Computed values

We ran revTPSS on B2 RuAl (space group Pm-3m) (+2.4% biaxial strain in the (001) plane, other dimensions held) (remark: without LO-TO splitting) and found that its highest optical phonon frequency at Γ is 300 cm^-1.
When orthorhombic AlCu (space group Pmmn, orthorhombic) (+2.4% biaxial strain in the (010) plane) is calculated with PET-MAD-S 1.6 (machine-learned potential), the lowest zone-center optical phonon frequency (negative if imaginary) is 129.8 cm^-1.
When rhombohedral ordered In0.5Al0.5Bi (space group R-3m, rhombohedral) is calculated with PET-OMAD-S (machine-learned potential), the lowest zone-center optical phonon frequency (negative if imaginary) is 49.69 cm^-1.
We ran GFN1-xTB (tight binding) on trigonal NbSSe (space group P3m1, trigonal) (+1.6% biaxial strain in the (0001) plane) and found that its cell volume per atom is 17 Å³ per atom.
We ran LDA on monoclinic Sb2AlP3 (space group Cc, monoclinic) (on the lattice of In2AlP3) and found that its calculated electronic band gap is 0.0 eV.
When trigonal ordered Zn0.5Hg0.5Se0.5Te0.5 (space group P3m1, trigonal) (on the lattice of CdHgSeTe) is calculated with r2SCAN, the bulk elastic modulus is 28 GPa.
When orthorhombic ZnMnTe2 (space group Pmmm, orthorhombic) (on the lattice of CdMnTe2) is calculated with PBEsol, the calculated electronic band gap is 0.0 eV. When unstrained ZnMnTe2 (alloy, F-43m) is measured, the optical gap is 2.0 eV (UV-vis-NIR absorption edge).
When monoclinic MgGeO3 (space group Cm, monoclinic) (+1% uniaxial strain along [100], other dimensions held) is calculated with r2SCAN (remark: doubtful: the result may have an error that comes from the set-up or the analysis), the longest center-to-vertex distance in the O coordination polyhedron is 2.168 Å.